Relaxed structures from a DFT study of Bi on Ca's site in CaF2 (Fm-3m)

They can include metastable forms and reference structures, such as a clean host or a free molecule. Learned potentials proposed many of the starting structures, and made any amorphous part.

A periodic cell (BiCa19F40, charge +3), relaxed in r2SCAN with forces of up to 0.32 eV/Å left:
60
Lattice="-2.7192 5.4383 8.1575 8.1575 5.4383 2.7192 -8.1575 5.4383 -2.7192" pbc="T T T"
F -6.935 6.676 -1.482
F -4.195 4.074 -1.331
F -4.196 6.805 -1.331
Ca -2.791 2.819 0.021
Ca 0.001 5.44 0.001
Ca -2.79 8.06 0.021
Ca -5.388 5.439 0.105
F -1.234 9.642 1.226
F 1.224 9.637 1.236
F -6.804 6.818 1.278
F -1.351 4.044 1.404
F 1.404 4.044 1.352
F -4.068 4.099 1.429
F -4.067 6.779 1.429
F -1.351 6.835 1.405
F 1.405 6.833 1.353
F -3.996 9.499 1.353
Ca 2.797 5.439 2.704
Ca -5.437 8.158 2.72
Ca 0.023 2.819 2.793
Ca -2.703 5.44 2.798
Ca 0.022 8.061 2.792
Ca -2.824 10.877 2.771
F 6.923 6.678 3.94
F -1.387 9.512 3.962
F 1.354 9.499 3.998
F -1.387 12.243 3.962
F 1.429 4.101 4.07
F 1.429 6.778 4.07
F 4.162 6.818 4.073
F -6.878 9.498 4.086
F -4.146 9.538 4.091
F -4.146 12.217 4.09
F -1.331 4.073 4.195
F -4.071 6.818 4.161
F -1.33 6.805 4.196
F -9.639 9.639 4.214
Ca 0.104 5.439 5.391
Ca 2.72 8.159 5.439
Ca -2.738 8.255 5.367
Bi -10.87 10.874 5.433
Ca -0.014 10.878 5.362
Ca -2.739 13.5 5.369
Ca -5.515 10.877 5.455
F 1.35 9.538 6.73
F 1.351 12.217 6.731
F 1.28 6.818 6.805
F -4.122 9.481 6.806
F -1.366 9.484 6.754
F -4.122 12.271 6.806
F -1.366 12.271 6.754
F -3.942 6.676 6.922
F -1.483 6.68 6.936
F 4.087 9.499 6.881
Ca 0.073 8.255 8.136
Ca 2.671 10.876 8.053
Ca 0.071 13.501 8.137
F 1.477 9.512 9.489
F 1.477 12.243 9.489
F 4.215 9.637 9.644

A periodic cell (BiCa19F40, charge +1), relaxed in r2SCAN:
60
Lattice="-2.7192 5.4383 8.1575 8.1575 5.4383 2.7192 -8.1575 5.4383 -2.7192" pbc="T T T"
F -6.82 6.798 -1.362
F -4.12 4.08 -1.348
F -4.121 6.797 -1.348
Ca -2.769 2.767 0.006
Ca -5.428 5.438 0.049
Ca -0.013 5.439 0
Ca -2.768 8.111 0.006
F -6.814 6.807 1.343
F -4.09 4.088 1.379
F -1.371 4.073 1.373
F 1.36 4.075 1.358
F -4.091 6.79 1.379
F -1.372 6.802 1.373
F 1.36 6.803 1.358
F -4.077 9.51 1.356
F -1.369 9.518 1.351
F 1.339 9.518 1.356
Ca -2.725 5.439 2.744
Ca 2.731 5.439 2.711
Bi 8.143 5.44 2.719
Ca -5.452 8.158 2.72
Ca -2.783 10.877 2.742
Ca -0.006 2.768 2.755
Ca -0.006 8.11 2.755
F -1.384 12.236 4.049
F -1.361 4.08 4.108
F 1.366 4.088 4.078
F -4.088 6.806 4.095
F -1.361 6.798 4.108
F 1.366 6.79 4.078
F 4.081 6.806 4.076
F 6.787 6.796 4.07
F -9.533 9.517 4.087
F -6.826 9.51 4.082
F -4.111 9.525 4.08
F -1.384 9.519 4.05
F 1.343 9.509 4.063
F -4.112 12.229 4.079
Ca 0.035 5.439 5.416
Ca -2.737 8.205 5.402
Ca 2.706 8.159 5.438
Ca -5.476 10.877 5.446
Ca -0.02 10.877 5.414
Ca -2.737 13.549 5.402
F -4.084 6.796 6.802
F -1.377 6.798 6.807
F 1.33 6.806 6.802
F -4.105 9.512 6.799
F -1.374 9.512 6.784
F 1.346 9.526 6.778
F 4.069 9.51 6.814
F -4.106 12.241 6.799
F -1.374 12.242 6.783
F 1.346 12.228 6.778
Ca 2.681 10.877 8.108
Ca 0.022 8.205 8.151
Ca 0.023 13.55 8.152
F 1.376 9.518 9.505
F 4.075 9.518 9.52
F 1.376 12.236 9.505

A periodic cell (BiCa19F40, charge -1), relaxed in r2SCAN with forces of up to 0.20 eV/Å left:
60
Lattice="-2.7192 5.4383 8.1575 8.1575 5.4383 2.7192 -8.1575 5.4383 -2.7192" pbc="T T T"
F -4.043 6.822 -1.345
F -6.752 6.852 -1.23
Ca -2.717 2.754 -0.019
Ca -5.41 5.459 0.011
Ca -2.709 8.184 0.075
Bi -0.172 10.697 0.166
F -1.302 6.677 1.236
F -4.059 4.098 1.334
F -1.344 4.065 1.346
F -4.102 6.788 1.329
F 1.34 6.854 1.326
F -4.221 9.629 1.259
F 1.37 4.105 1.367
F -6.766 6.84 1.404
F 1.486 9.51 1.373
F -2.347 8.559 2.326
Ca 0.015 2.764 2.74
Ca -2.696 5.477 2.678
Ca 2.674 5.506 2.676
Ca -5.368 8.205 2.701
Ca -0.101 8.172 2.702
Ca -2.705 10.794 2.704
F -1.33 6.732 4.025
F 4.088 6.829 4.047
F -9.482 9.408 4.031
F 1.387 9.539 4.05
F -4.027 12.227 4.028
F -1.319 12.236 4.047
F -1.367 4.089 4.062
F 1.333 4.111 4.083
F -4.066 6.795 4.061
F 1.344 6.836 4.064
F 6.767 6.88 4.104
F -6.772 9.534 4.076
F -4.098 9.559 4.114
F -1.265 9.596 4.218
Ca 0.016 5.451 5.447
Ca -2.682 8.167 5.391
Ca 2.737 8.16 5.405
Ca -2.692 13.57 5.366
Ca -5.405 10.908 5.45
Ca 0.058 10.911 5.453
F -1.086 7.069 6.548
F -4.199 6.844 6.738
F 4.091 9.523 6.738
F 1.467 6.801 6.812
F -6.752 9.543 6.782
F -4.039 9.527 6.786
F 1.389 9.52 6.774
F -1.311 9.589 6.845
F -1.324 12.241 6.77
F -4.047 12.265 6.757
F 1.405 12.273 6.797
Ca -2.681 10.868 8.116
Ca 2.715 10.888 8.11
Ca 0.039 13.599 8.131
Ca 0.027 8.171 8.165
F 4.06 9.49 9.378
F 1.38 9.553 9.496
F 1.33 12.257 9.498

A periodic cell (BiCa19F40, charge -3), relaxed in r2SCAN:
60
Lattice="-2.7192 5.4383 8.1575 8.1575 5.4383 2.7192 -8.1575 5.4383 -2.7192" pbc="T T T"
F -6.634 6.939 -1.201
Ca -2.716 2.675 -0.112
Ca -5.431 5.442 -0.009
Ca -2.734 8.217 0.065
F -1.321 6.689 1.211
F -4.048 4.055 1.287
F -1.31 4.066 1.299
F -4.098 6.775 1.303
F -4.311 9.548 1.341
F 1.363 4.108 1.409
F 4.014 4.089 1.369
F -6.749 6.812 1.446
F 1.276 6.778 1.396
F 3.853 6.792 1.395
F 1.59 9.303 1.612
F -2.259 8.608 2.28
Ca -2.658 5.422 2.608
Bi 7.297 5.436 2.697
Ca 2.663 5.469 2.743
Ca -0.069 8.185 2.719
Ca -2.725 10.789 2.656
Ca 0.073 2.733 2.761
Ca -5.358 8.137 2.806
F -3.993 6.643 3.94
F -9.375 9.38 3.907
F -1.338 4.068 3.998
F -1.322 6.71 4.009
F -4 12.204 4.041
F 1.314 4.088 4.141
F 1.335 6.841 4.108
F 4.028 6.813 4.089
F -6.732 9.548 4.088
F -4.035 9.56 4.083
F -1.266 12.194 4.143
F 1.397 9.552 4.177
F -1.263 9.558 4.265
F 6.666 7.042 4.363
Ca -2.734 8.12 5.393
Ca 2.758 8.164 5.441
Ca -2.643 13.551 5.368
Ca 0.003 5.45 5.467
Ca -5.34 10.852 5.47
Ca 0.056 10.875 5.51
F -4.977 7.729 5.83
F -1.086 7.054 6.561
F 4.165 9.473 6.665
F 1.495 6.781 6.827
F -6.725 9.603 6.795
F -3.906 9.606 6.835
F -3.993 12.22 6.759
F -1.306 12.234 6.836
F 1.352 12.244 6.805
F -6.697 12.25 6.791
F 1.448 9.516 6.852
F -1.253 9.578 6.897
Ca 0.038 8.135 8.177
Ca -2.647 10.881 8.152
Ca 2.699 10.969 8.218
Ca 0.016 13.659 8.171
F 3.942 9.263 9.186

A periodic cell (BiCa19F40, charge -2, atomic moments summing to 0.7 μB), relaxed in r2SCAN with forces of up to 0.18 eV/Å left:
60
Lattice="-2.7192 5.4383 8.1575 8.1575 5.4383 2.7192 -8.1575 5.4383 -2.7192" pbc="T T T"
F -6.394 7.192 -1.021
Ca -2.752 2.765 -0.062
Ca -5.416 5.457 -0.016
Ca -2.704 8.213 0.055
Bi -0.164 10.723 0.49
F -1.302 6.703 1.21
F -4.064 4.109 1.291
F -1.362 4.088 1.32
F 4.009 4.161 1.344
F -4.115 6.786 1.299
F 1.327 6.837 1.311
F -4.215 9.649 1.261
F 1.302 4.187 1.358
F 1.547 9.359 1.427
F -6.783 6.825 1.459
F -2.412 8.495 2.381
Ca -2.696 5.495 2.646
Ca 0.017 2.752 2.725
Ca 2.645 5.515 2.672
Ca -5.35 8.198 2.686
Ca -0.123 8.166 2.715
Ca -2.712 10.766 2.733
F -1.357 4.086 4.026
F -1.341 6.712 4.042
F -4.067 6.789 4.049
F 4.01 6.843 4.019
F -9.441 9.42 3.993
F -4.028 12.242 4.002
F 1.335 4.104 4.079
F 1.306 6.841 4.067
F -6.742 9.527 4.051
F -4.094 9.542 4.128
F 1.385 9.543 4.068
F -1.322 12.222 4.065
F 6.569 6.965 4.164
F -1.278 9.561 4.254
Ca -2.689 8.126 5.418
Ca 2.741 8.173 5.39
Ca -5.379 10.913 5.427
Ca -2.691 13.593 5.373
Ca 0.003 5.436 5.457
Ca 0.06 10.902 5.457
F -1.121 7.015 6.601
F -4.189 6.861 6.722
F 4.122 9.548 6.654
F -6.746 9.57 6.734
F -3.959 12.17 6.716
F 1.466 6.797 6.782
F -4.032 9.503 6.778
F 1.414 9.525 6.772
F -1.297 9.574 6.846
F -1.29 12.238 6.765
F -6.631 12.266 6.776
F 1.426 12.262 6.806
Ca 0.064 8.19 8.146
Ca -2.679 10.873 8.096
Ca 2.74 10.877 8.134
Ca 0.043 13.595 8.1
F 3.846 9.258 9.2
F 1.323 12.27 9.485

A periodic cell (BiCa19F40, atomic moments summing to 0.8 μB), relaxed in r2SCAN with forces of up to 0.14 eV/Å left:
60
Lattice="-2.7192 5.4383 8.1575 8.1575 5.4383 2.7192 -8.1575 5.4383 -2.7192" pbc="T T T"
F -4.083 4.081 -1.354
F -4.111 6.787 -1.352
F -6.798 6.813 -1.3
Ca -2.752 2.741 0.004
Ca -5.437 5.441 0.036
Ca -0.013 5.439 0
Ca -2.765 8.124 0.004
F -1.376 6.718 1.318
F -4.181 9.527 1.34
F -4.095 4.081 1.358
F -1.373 4.052 1.364
F 1.351 4.074 1.373
F -6.809 6.805 1.374
F -4.099 6.796 1.377
F 1.342 6.807 1.357
F 4.057 6.797 1.354
F 1.411 9.504 1.379
F -1.649 9.246 1.624
Ca -0.018 2.747 2.746
Ca -2.729 5.428 2.714
Ca 2.697 5.442 2.708
Bi 8.145 5.44 2.719
Ca -0.024 8.128 2.74
Ca -5.458 8.165 2.724
Ca -2.767 10.864 2.738
F -1.388 6.78 4.004
F -1.38 4.082 4.095
F 1.326 4.082 4.08
F -4.092 6.799 4.083
F 1.357 6.797 4.081
F 4.068 6.801 4.07
F 6.767 6.824 4.089
F -9.513 9.49 4.067
F -6.813 9.515 4.086
F -4.101 9.518 4.077
F 1.348 9.517 4.075
F -4.073 12.233 4.076
F -1.366 12.234 4.062
F -1.358 9.536 4.153
Ca 0.021 5.452 5.419
Ca -2.719 8.188 5.419
Ca 2.712 8.151 5.433
Ca -5.444 10.874 5.449
Ca -0.016 10.886 5.443
Ca -2.73 13.568 5.41
F -1.096 7.07 6.534
F -4.156 6.813 6.778
F 1.436 6.788 6.818
F -4.087 9.509 6.801
F 1.354 9.52 6.781
F 4.063 9.511 6.783
F -1.369 9.598 6.84
F -4.098 12.241 6.785
F 1.35 12.235 6.799
F -1.373 12.264 6.792
Ca 2.693 10.875 8.123
Ca 0.019 8.192 8.153
Ca 0.007 13.575 8.153
F 1.365 9.53 9.509
F 4.053 9.504 9.459

A periodic cell (BiCa19F40, charge +2, atomic moments summing to 0.9 μB), relaxed in r2SCAN with forces of up to 0.15 eV/Å left:
60
Lattice="-2.7192 5.4383 8.1575 8.1575 5.4383 2.7192 -8.1575 5.4383 -2.7192" pbc="T T T"
F -6.871 6.736 -1.427
F -4.146 4.075 -1.337
F -4.145 6.803 -1.338
Bi 0.001 0.002 0.001
Ca -2.759 2.78 0.013
Ca 0.001 5.438 0.001
Ca -2.759 8.099 0.013
Ca -5.413 5.44 0.063
F -6.802 6.813 1.316
F -1.29 9.581 1.286
F 1.285 9.58 1.292
F -4.073 4.094 1.399
F -1.355 4.061 1.39
F 1.389 4.061 1.356
F -4.073 6.784 1.399
F -1.355 6.817 1.389
F 1.389 6.818 1.356
F -4.034 9.504 1.355
Ca 2.769 5.439 2.705
Ca -5.437 8.158 2.72
Ca -2.78 10.878 2.744
Ca 0.013 2.78 2.76
Ca -2.705 5.439 2.769
Ca 0.013 8.098 2.762
F 6.867 6.736 4.004
F -1.38 9.513 4.011
F 1.356 9.505 4.035
F -1.38 12.242 4.011
F -1.337 4.074 4.147
F 1.399 4.095 4.075
F -4.073 6.812 4.124
F -1.337 6.803 4.148
F 1.399 6.784 4.075
F 4.124 6.812 4.075
F -6.841 9.504 4.084
F -4.116 9.533 4.084
F -4.117 12.222 4.084
F -9.584 9.581 4.155
Ca 0.063 5.439 5.415
Ca -2.731 8.219 5.398
Ca 2.72 8.159 5.439
Ca -0.013 10.878 5.39
Ca -2.731 13.536 5.398
Ca -5.486 10.877 5.453
F 1.316 6.812 6.804
F -4.107 9.499 6.802
F -1.362 9.5 6.769
F 1.355 9.533 6.76
F 4.084 9.504 6.843
F 1.356 12.222 6.76
F -4.107 12.255 6.803
F -1.363 12.255 6.769
F -4.002 6.736 6.866
F -1.426 6.736 6.873
Ca 0.042 8.219 8.146
Ca 2.696 10.877 8.096
Ca 0.042 13.536 8.146
F 1.429 9.513 9.496
F 1.429 12.242 9.496
F 4.155 9.58 9.586

A periodic cell (BiCa19F40, charge -1), relaxed in r2SCAN with forces of up to 0.19 eV/Å left:
60
Lattice="-2.7192 5.4383 8.1575 8.1575 5.4383 2.7192 -8.1575 5.4383 -2.7192" pbc="T T T"
F -6.793 6.852 -1.226
Ca -2.768 2.751 -0.04
Ca -5.437 5.468 0.003
Ca -2.745 8.183 -0.03
F -1.394 6.682 1.212
F -4.114 4.091 1.305
F -1.391 4.075 1.324
F -4.119 6.831 1.324
F 1.3 6.842 1.317
F -4.275 9.593 1.266
F 1.323 4.096 1.358
F -6.813 6.826 1.391
F 1.489 9.516 1.36
F -2.048 8.895 1.969
Ca -2.754 5.455 2.645
Ca -0.033 2.767 2.725
Bi 8.103 5.426 2.708
Ca 2.646 5.481 2.657
Ca -5.451 8.198 2.684
Ca -0.067 8.177 2.693
Ca -2.749 10.875 2.673
F -1.412 6.755 3.907
F -1.415 4.096 4.043
F -4.112 6.809 4.033
F 1.321 6.817 4.044
F 4.039 6.826 4.027
F -9.509 9.419 4.004
F -4.104 9.538 4.046
F 1.341 9.542 4.043
F -4.058 12.237 4.014
F -1.357 12.246 4.031
F 1.282 4.109 4.063
F 6.737 6.921 4.074
F -6.814 9.526 4.052
F -1.35 9.589 4.198
Ca -0.024 5.459 5.402
Ca -2.72 8.17 5.382
Ca 2.683 8.154 5.396
Ca -5.427 10.878 5.421
Ca -0.016 10.898 5.44
Ca -2.738 13.577 5.352
F -0.855 7.324 6.247
F -4.264 6.835 6.715
F 4.041 9.524 6.694
F -4.096 12.254 6.723
F 1.482 6.767 6.808
F -6.776 9.539 6.757
F -4.072 9.514 6.763
F 1.341 9.516 6.756
F -6.815 12.247 6.777
F -1.378 12.267 6.753
F 1.346 12.257 6.775
F -1.371 9.647 6.864
Ca -0.021 8.173 8.131
Ca -2.739 10.892 8.116
Ca 2.669 10.884 8.076
Ca -0.004 13.595 8.114
F 4.023 9.499 9.312
F 1.332 9.549 9.465
F 1.281 12.249 9.477

A periodic cell (BiCa19F40, charge -2, atomic moments summing to 0.7 μB), relaxed in r2SCAN with forces of up to 0.19 eV/Å left:
60
Lattice="-2.7192 5.4383 8.1575 8.1575 5.4383 2.7192 -8.1575 5.4383 -2.7192" pbc="T T T"
F -6.636 6.99 -1.099
Ca -5.42 5.417 -0.062
Ca -2.693 2.647 0.011
Ca -2.754 8.125 0.025
F -4.086 4.037 1.334
F -4.095 6.744 1.342
F -1.405 6.732 1.318
F -4.161 9.48 1.346
F 3.976 4.042 1.38
F -1.379 4.081 1.351
F 1.289 4.084 1.354
F -6.824 6.746 1.443
F 1.301 6.727 1.354
F 3.988 6.746 1.38
F -1.54 9.33 1.512
F 1.574 9.227 1.701
Ca -0.031 2.684 2.733
Ca -2.729 5.376 2.701
Ca 2.648 5.396 2.703
Ca -5.454 8.095 2.68
Ca -0.053 8.114 2.748
Ca -2.733 10.838 2.707
F -4.108 6.741 3.996
F -1.415 6.716 3.975
F -6.775 9.381 3.994
F -1.362 4.017 4.11
F 1.322 4.055 4.073
F 3.995 6.742 4.061
F 1.308 6.771 4.078
F -4.109 9.478 4.051
F -1.38 9.49 4.131
F -4.04 12.199 4.054
F -1.361 12.171 4.141
F 1.329 9.509 4.185
F 6.618 6.912 4.264
Bi -10.518 10.433 4.929
F -8.3 10.821 5.33
Ca -2.765 8.149 5.406
Ca 2.718 8.146 5.402
Ca -5.468 10.818 5.425
Ca -2.747 13.543 5.415
Ca 0.026 5.435 5.497
Ca -0.017 10.839 5.488
F -1.016 7.214 6.399
F -4.289 6.912 6.59
F 1.542 6.774 6.745
F -6.662 9.438 6.823
F -4.046 9.52 6.791
F 1.35 9.456 6.837
F 4.065 9.484 6.757
F -6.679 12.217 6.822
F -4.059 12.195 6.762
F 1.34 12.199 6.834
F -1.324 12.32 6.8
F -1.378 9.631 6.852
Ca -2.737 10.878 8.146
Ca 2.641 10.854 8.136
Ca 0.01 8.044 8.184
Ca 0.016 13.625 8.212
F 3.823 9.389 9.393

A periodic cell (BiCa19F40, charge -3), relaxed in r2SCAN:
60
Lattice="-2.7192 5.4383 8.1575 8.1575 5.4383 2.7192 -8.1575 5.4383 -2.7192" pbc="T T T"
Bi -7.815 5.937 -2.182
F -4.098 6.888 -1.25
Ca -2.8 2.701 0.021
Ca -5.492 5.401 -0.029
Ca -2.77 8.206 0.03
Ca -0.072 5.417 0.053
F -1.496 6.734 1.285
F -4.135 4.078 1.374
F -1.426 4.066 1.367
F 3.959 4.125 1.417
F -6.822 6.85 1.413
F -4.163 6.802 1.363
F 3.873 6.796 1.378
F -4.246 9.555 1.386
F 1.326 3.992 1.472
F 1.105 6.622 1.489
F -1.732 9.248 1.692
F 1.939 8.845 2.011
Ca -2.785 5.445 2.691
Ca -5.456 8.146 2.741
Ca -0.082 2.731 2.797
Ca 2.585 5.469 2.752
Ca -0.059 8.202 2.802
Ca -2.785 10.844 2.815
F -9.375 9.295 3.823
F -1.48 6.777 3.946
F -1.465 4.105 4.022
F -4.138 6.764 4.038
F 1.255 4.096 4.147
F 3.952 6.785 4.112
F -6.675 9.505 4.075
F -4.087 9.487 4.135
F -4.052 12.251 4.097
F 1.28 6.816 4.167
F -1.393 12.257 4.209
F 6.487 6.917 4.293
F -1.418 9.563 4.252
F 1.283 9.616 4.274
Ca 2.655 8.195 5.445
Ca -2.745 8.117 5.535
F -8.329 10.885 5.493
Ca -5.462 10.9 5.495
Ca -2.795 13.637 5.484
Ca 0.004 5.452 5.579
Ca -0.068 10.917 5.551
F -0.764 7.397 6.196
F -4.458 7.031 6.569
F 4.008 9.534 6.764
F -6.614 9.55 6.847
F -4.047 9.567 6.816
F -4.11 12.228 6.808
F 1.311 12.277 6.842
F 1.569 6.839 6.86
F 1.318 9.542 6.881
F -1.38 9.653 6.949
F -1.415 12.256 6.941
Ca -0.036 8.114 8.167
Ca 2.634 10.879 8.2
Ca -0.008 13.757 8.178
F 3.851 9.398 9.392

A periodic cell (BiCa19F40, charge -1), relaxed in r2SCAN:
60
Lattice="-2.7192 5.4383 8.1575 8.1575 5.4383 2.7192 -8.1575 5.4383 -2.7192" pbc="T T T"
F -3.992 3.97 -1.311
F -6.606 7.036 -1.066
Ca -5.421 5.414 -0.081
Ca -2.673 2.643 0.017
Ca -2.736 8.117 0.012
F -4.071 4.037 1.338
F 1.305 4.111 1.326
F -4.094 6.735 1.339
F -1.379 6.759 1.343
F -4.095 9.466 1.348
F 3.987 4.039 1.353
F -1.362 4.11 1.374
F 4.069 6.741 1.367
F 1.352 6.76 1.356
F -1.39 9.414 1.354
F -6.824 6.744 1.455
F 1.349 9.338 1.479
Ca -2.727 5.393 2.71
Ca 2.678 5.39 2.69
Ca -5.45 8.094 2.675
Ca -0.053 8.091 2.739
Ca -2.722 10.855 2.692
Ca -0.03 2.698 2.752
F -1.396 6.741 4.036
F 3.997 6.736 4.047
F -4.104 6.769 4.019
F -6.798 9.378 3.979
F -4.081 12.201 4.049
F 1.35 4.064 4.06
F 1.311 6.766 4.062
F -4.125 9.502 4.054
F -1.388 9.475 4.065
F 1.344 9.49 4.085
F -1.357 4.038 4.185
F -1.378 12.173 4.161
F 6.606 6.95 4.293
Bi -10.534 10.593 5.16
Ca 2.726 8.147 5.388
Ca -2.787 8.172 5.384
F -8.27 10.836 5.386
Ca -5.524 10.833 5.417
Ca -2.78 13.532 5.422
Ca 0.045 5.441 5.477
Ca -0.011 10.844 5.458
F -1.368 6.924 6.613
F -4.118 6.755 6.676
F 1.45 6.82 6.713
F -4.077 9.474 6.789
F -1.377 9.546 6.784
F 1.345 9.471 6.794
F 4.073 9.491 6.755
F -6.667 12.232 6.821
F -4.051 12.157 6.769
F 1.344 12.182 6.837
F -1.337 12.33 6.819
Ca 2.668 10.83 8.133
Ca -2.718 10.864 8.143
Ca 0.001 8.05 8.178
Ca 0.052 13.587 8.206
F 3.868 9.387 9.418

A periodic cell (BiCa19F40, charge -3), relaxed in r2SCAN with forces of up to 0.22 eV/Å left:
60
Lattice="-2.7192 5.4383 8.1575 8.1575 5.4383 2.7192 -8.1575 5.4383 -2.7192" pbc="T T T"
F -6.626 7.001 -1.08
Ca -5.397 5.438 -0.076
Ca -2.739 2.651 0.024
Ca -0.037 5.439 -0.004
Ca -2.746 8.145 0.023
F -4.11 4.046 1.326
F -1.403 4.066 1.331
F -1.44 6.713 1.288
F -4.11 6.767 1.334
F 3.952 4.042 1.392
F 1.26 4.072 1.386
F 1.245 6.698 1.353
F 3.912 6.735 1.385
F -4.207 9.5 1.353
F -6.83 6.749 1.454
F -1.657 9.274 1.621
F 1.827 9.04 1.921
Ca -0.044 2.665 2.727
Ca -2.748 5.37 2.685
Ca 2.61 5.396 2.705
Ca -5.463 8.094 2.697
Ca -0.049 8.144 2.725
Ca -2.75 10.837 2.745
F -1.415 6.708 3.906
F -1.372 4.002 4.041
F -4.112 6.717 3.975
F -6.783 9.389 4
F 1.296 4.049 4.088
F 3.979 6.74 4.072
F 1.309 6.778 4.058
F -4.095 9.434 4.071
F -4.007 12.204 4.063
F -1.351 12.17 4.149
F -1.405 9.496 4.185
F 1.298 9.542 4.238
F 6.59 6.9 4.266
Bi -10.513 10.428 4.851
F -8.29 10.883 5.345
Ca 2.691 8.148 5.395
Ca -5.418 10.802 5.43
Ca -2.733 13.57 5.419
Ca 0.006 5.453 5.492
Ca -2.714 8.027 5.459
Ca -0.039 10.83 5.52
F -0.655 7.477 6.133
F -4.47 7.03 6.513
F 4.054 9.47 6.726
F 1.632 6.724 6.751
F -6.604 9.459 6.798
F -3.988 9.519 6.785
F -6.652 12.225 6.821
F -4.049 12.194 6.753
F 1.329 12.201 6.837
F -1.33 12.302 6.796
F 1.363 9.451 6.864
F -1.354 9.64 6.939
Ca 2.631 10.859 8.128
Ca 0.019 8.013 8.173
Ca -0.027 13.654 8.206
F 3.782 9.363 9.337

A periodic cell (BiCa19F40, charge -3), relaxed in r2SCAN with forces of up to 0.20 eV/Å left:
60
Lattice="-2.7192 5.4383 8.1575 8.1575 5.4383 2.7192 -8.1575 5.4383 -2.7192" pbc="T T T"
F -6.627 7.008 -1.081
Ca -5.396 5.436 -0.095
Ca -2.742 2.645 0.027
Ca -0.039 5.437 -0.008
Ca -2.749 8.148 0.023
F -4.113 4.048 1.327
F -1.408 4.064 1.324
F -1.444 6.715 1.282
F 1.236 6.693 1.35
F -4.116 6.765 1.328
F -4.21 9.499 1.346
F 3.952 4.047 1.387
F 1.254 4.072 1.388
F 3.918 6.733 1.383
F -6.837 6.753 1.453
F -1.663 9.274 1.624
F 1.876 8.994 1.955
Ca -0.046 2.669 2.728
Ca -2.748 5.373 2.677
Ca 2.606 5.399 2.702
Ca -5.466 8.095 2.692
Ca -0.047 8.15 2.72
Ca -2.756 10.836 2.745
F -1.418 6.714 3.902
F -1.375 4.011 4.044
F -4.114 6.717 3.976
F -6.793 9.387 3.995
F 1.294 4.05 4.085
F 3.977 6.739 4.073
F 1.305 6.783 4.054
F -4.103 9.435 4.063
F -4.01 12.21 4.064
F -1.414 9.502 4.191
F 1.284 9.547 4.236
F -1.357 12.175 4.15
F 6.59 6.897 4.269
Bi -10.502 10.408 4.879
Ca -2.719 8.029 5.446
Ca 2.685 8.151 5.39
Ca -5.419 10.808 5.421
F -8.285 10.861 5.378
Ca -2.734 13.575 5.421
Ca 0.012 5.457 5.482
Ca -0.04 10.834 5.52
F -0.675 7.464 6.147
F -4.458 7.021 6.522
F 1.623 6.722 6.742
F 4.057 9.473 6.73
F -6.581 9.46 6.796
F -3.973 9.519 6.769
F -6.649 12.232 6.815
F -4.049 12.198 6.75
F 1.331 12.2 6.837
F -1.332 12.307 6.795
F 1.37 9.449 6.86
F -1.334 9.646 6.953
Ca 2.631 10.856 8.131
Ca 0.017 8.023 8.174
Ca -0.018 13.65 8.207
F 3.794 9.373 9.351

A periodic cell (BiCa38F78, charge +3), relaxed in r2SCAN with forces of up to 0.24 eV/Å left:
117
Lattice="-8.1575 5.4383 8.1575 -8.1575 -8.1575 5.4383 8.1575 5.4383 8.1575" pbc="T T T"
Bi -0.004 0.003 0.005
F -1.236 -1.221 1.244
Ca -2.808 0.002 2.811
F -1.368 -1.359 4.007
F -1.371 1.386 3.98
F 1.373 1.386 3.974
F -4.056 -4.055 4.079
F -4.093 -1.366 4.095
F -4.1 1.359 4.102
Ca -5.348 -5.347 5.436
Ca -5.456 -0.029 5.444
Ca 0.003 0.006 5.408
Ca -2.72 2.731 5.431
Ca 2.719 2.729 5.43
Ca -2.704 -2.713 5.467
F -6.926 -6.916 6.666
F -1.355 1.362 6.734
F 1.356 1.363 6.737
F -6.788 -4.151 6.799
F -4.066 -4.063 6.806
F -6.82 -1.36 6.799
F -4.079 -1.359 6.797
F -1.339 -1.359 6.797
F -4.067 1.345 6.791
F -6.787 1.433 6.795
F -4.169 4.068 6.785
F -1.394 4.098 6.791
F 1.395 4.098 6.79
F 4.167 4.067 6.786
F -6.926 4.196 6.934
Ca -2.704 -0.006 8.128
Ca 0 2.746 8.105
Ca -8.158 -5.33 8.244
Ca -5.455 -2.689 8.152
Ca -8.157 0.03 8.164
Ca -5.348 2.628 8.161
Ca -2.749 5.437 8.156
Ca 2.75 5.439 8.158
F -6.923 4.214 9.398
F -4.101 -4.078 9.493
F -9.512 -4.031 9.533
F -6.803 -4.031 9.534
F -4.094 -1.352 9.504
F -9.513 -1.297 9.521
F -6.801 -1.297 9.519
F -4.056 1.337 9.516
F -1.357 1.374 9.47
F 1.356 1.374 9.468
F -9.527 1.463 9.542
F -6.787 1.464 9.544
F -4.168 4.067 9.528
F -1.394 4.07 9.496
F 1.393 4.07 9.498
F 4.168 4.066 9.528
F -1.371 -1.359 9.586
Ca -2.811 -2.721 10.786
Ca -0.001 0.087 10.767
Ca 0 5.386 10.849
Ca -8.157 -2.668 10.905
Ca -10.877 0.008 10.888
Ca -5.439 0.009 10.887
Ca -2.718 2.71 10.866
Ca 2.719 2.711 10.866
Ca -8.158 2.634 10.987
Ca -5.347 5.441 10.968
F -12.326 -1.348 12.226
F -3.99 -1.347 12.225
F -1.371 1.255 12.209
F 1.37 1.255 12.211
F -4.101 1.382 12.238
F -1.356 4.016 12.234
F 1.356 4.016 12.233
F -6.787 4.078 12.166
F -4.064 4.071 12.249
F -1.356 6.749 12.219
F 1.355 6.751 12.22
F -9.55 -1.351 12.255
F -6.764 -1.351 12.258
F -9.513 1.345 12.285
F -6.801 1.345 12.283
F -4.056 6.797 12.26
F -1.234 -1.497 12.351
Ca -0.001 8.048 13.508
Ca -8.158 -0.027 13.648
Ca -2.809 0.09 13.594
Ca -5.454 2.725 13.626
Ca -0.001 2.689 13.589
Ca -2.703 5.408 13.602
F -1.234 -1.472 14.819
F -4.091 6.782 14.948
F -9.553 -1.379 14.964
F -6.764 -1.379 14.963
F -12.324 -1.349 14.967
F -3.99 -1.349 14.97
F -1.371 1.288 14.959
F -9.514 1.356 15.017
F -6.803 1.357 15.019
F -4.091 1.375 14.962
F -6.819 4.078 14.957
F -4.079 4.078 14.956
F -1.338 4.079 14.955
F -1.369 6.87 14.954
F -1.23 9.633 15.091
Ca -10.877 -0.01 16.324
Ca -5.437 -0.011 16.322
Ca -8.16 2.713 16.345
Ca -2.702 2.748 16.31
Ca -5.454 5.432 16.286
Ca -2.809 8.067 16.318
F -4.058 1.36 17.652
F -6.79 4.078 17.748
F -4.064 4.086 17.658
F -4.101 6.774 17.675
F -9.53 1.334 17.78
F -6.787 1.333 17.775
Ca -5.347 2.717 18.941
F -6.923 3.941 20.512
